When epsilon-FeSi (P2_13, cubic) (biaxially strained by -1.5% in the (110) plane) is calculated with PET-MAD-S 1.6 (machine-learned potential), the atomic volume is 10.5 Å3/atom.
When Pd5ZnBi (P4/mmm, tetragonal) (biaxially strained by +3% in the (001) plane) is calculated with MS0, the reflectance R at λ = 589 nm is 65.86 %, the RI at 589 nm is 2.466, the extinction coefficient κ (λ = 589 nm) is 4.109, the RI at 193 nm is 1.281 and the extinction coefficient κ (λ = 193 nm) is 1.585.
When Ta2NbS6 (P-31m, trigonal) is calculated with r²SCAN+D3(BJ), the atomic volume is 19.3 Å3/atom.
When SrTiV2O8 (P-3m1, trigonal) (biaxially strained by +3.6% in the (11-20) plane) is calculated with DFT-PBEsol, the total energy per atom referenced to zero strain is 13.18 meV atom⁻¹ and the average in-plane normal stress (+ tensile, − compressive) is 4.157 GPa.
When VFeCoNi (Pmmm) is calculated with SevenNet-l3i5 (machine-learned potential), the atomic volume is 11.2 Å3/atom.
We ran DFT-PBEsol on Co3Ni (P-6m2) (-0.5% biaxial strain in the (0001) plane) and found that its atomic volume is 10.4 Å3/atom.
We ran DFT-PBEsol on Cu3Mg (Pm-3m, cubic) and found that its atomic volume is 12.9 Å3/atom.
We ran DFT-PBEsol on Tl2Te (P-3m1, trigonal) and found that its Voigt–Reuss–Hill shear modulus is 11.50 GPa, its Young's modulus (Voigt–Reuss–Hill average) is 29.52 GPa, its elastic tensor component C11 is 45.37 GPa, its elastic tensor component C12 is 15.30 GPa, its elastic tensor component C13 is 18.44 GPa and its elastic tensor component C33 is 22.22 GPa.
When RbCdCO3H (P-6m2, hexagonal) (at the lattice parameters of KCdCO3H) is calculated with HSE06@PBE, the theoretical smallest direct gap is 3.002 eV.
We ran DFT-r2SCAN on HfFeAs (P-62m) (remark: not the ground state) and found that its mean density of states in a window of roughly ±0.2 eV centred on E_F is 0.337 states/eV per atom, its spin polarization ratio near the Fermi energy is 40.28 % and its maximum local spin moment is 1.814 Bohr magnetons.
We ran N12 on Ba2CaB2Se6 (C2/m, monoclinic) and found that its electron effective mass m* is 0.86 m_0.
We ran DFT-r2SCAN on PtAl5 (P-3m1, trigonal) (at the lattice parameters of NiAl5) and found that its theoretical band gap is 0.00 eV.
When MnCrF6 (R-3, rhombohedral) is calculated with PBEsol+DMFT, the theoretical band gap is 2.35 eV.
When Ir4As4TeS3 (R3) is calculated with DFT-PBEsol, the RI at 193 nm is 1.948, the extinction coefficient κ (λ = 193 nm) is 2.498 and the static refractive index n(0) averaged over directions is 4.102.
When Co2Pt (Cmcm, orthorhombic) (uniaxial strain ε = -3.6% along [100]) is calculated with DFT (LDA) (remark: doubtful), the MCA energy (positive for easy-axis anisotropy) is 0.347 meV atom⁻¹ and the magnetocrystalline anisotropy energy density (positive for an easy axis) is 4.766 MJ/m³.
When Pb4Sn3S7 (Imm2) (-3% uniaxial strain along [100]) is calculated with DFT-HSE06, the total energy per atom referenced to zero strain is 6.429 meV atom⁻¹ and the axial stress under uniaxial loading (tensile positive) is -2.138 GPa.
We ran rVV10 on C20H14F4O4 (P-1, triclinic) (at p = 2 GPa) and found that its theoretical smallest direct gap is 2.281 eV.
When TiZr2C2 (Immm, orthorhombic) is calculated with SevenNet-0 (machine-learned potential), the lowest q = 0 optical phonon frequency ν_opt (minus sign if imaginary) is 160.6 cm^-1.
We ran DFT-HSE06 on Ag2GaAsSe4 (I-4, tetragonal) and found that its enthalpy of formation is -0.26 eV/atom.
We ran DFT-HSE06 on Ag (R-3m) and found that its atomic volume is 17.7 Å3/atom. Experiment gives Ag (Fm-3m) a volume of 17.05 Å³/atom (293 K, diffraction).
When Zn3Sn4GeO8 (Pm, monoclinic) (at p = 3 GPa) is calculated with rev-vdW-DF2, the theoretical smallest direct gap is 0.752 eV.
When CaH2Se2 (P-3m1, trigonal) (at the lattice parameters of CaH2S2) is calculated with rVV10, the Voigt–Reuss–Hill shear modulus is 10.63 GPa, the Young's modulus (Voigt–Reuss–Hill average) is 29.17 GPa, the elastic tensor component C11 is 54.09 GPa, the elastic tensor component C12 is 35.53 GPa and the elastic tensor component C13 is 28.31 GPa.
When Ba3ZrTi2O9 (Amm2, orthorhombic) is calculated with evGW0@r²SCAN, the theoretical band gap is 3.96 eV.
When Cu2Pb2PBi3 (C2, monoclinic) is calculated with PET-MAD-S 1.6 (machine-learned potential), the lowest q = 0 optical phonon frequency ν_opt (minus sign if imaginary) is 26.15 cm^-1.
When Cr4AgCdSe8 (F-43m, cubic) is calculated with DFT (LDA), the atomic volume is 20.5 Å3/atom.
When Fe2PdNi5 (Pbam, orthorhombic) is calculated with DFT-PBEsol, the atomic volume is 11.2 Å3/atom.
We ran HSE06+D3(BJ) on Pt3TaTeSe7 (Pm, monoclinic) and found that its mean density of states in a window of roughly ±0.4 eV centred on E_F is 0.292 states/eV per atom.
We ran DFT (LDA) on TiPtPb (F-43m) (on the lattice of HfPtPb) and found that its incompressibility is 104 GPa.
We ran rev-vdW-DF2 on α-WCl6 ([1-100], [11-20] shear strain component = +2.25%) (remark: doubtful) and found that its electron effective mass m* is 1.01 m_0.
We ran DFT-PBEsol on ZrWCoSi2 (I-4m2, tetragonal) (+3% equibiaxial strain in (001), other strain components zero) and found that its nearest-neighbor distance averaged over all atoms is 2.510 Å, its shortest Zr–neighbor distance in the first coordination shell is 2.962 Å and its first-shell Zr bond distance (max.) is 2.962 Å.
When Sr2HfBiO6 (P21/c) is calculated with vdW-DF2, the mean density of states in a window of roughly ±0.4 eV centred on E_F is 0.216 states/eV per atom.
When GdPdAl (P-62m) is calculated with MACE-MPA-0 (machine-learned potential), the incompressibility is 80 GPa.